Computed values

normal spinel MgAl2O4
functional: DFT-PBEsol
remark: without LO-TO splitting
highest optical phonon frequency at Γ: 746 cm-1
experiment: highest zone-centre phonon 782 cm⁻¹ (cubic spinel, single crystal, Raman spectroscopy)

CuV2O6 (P-1), -0.5% uniaxial strain along [001]
functional: DFT-r2SCAN
remark: without LO-TO splitting
highest optical phonon frequency at Γ: 960 cm-1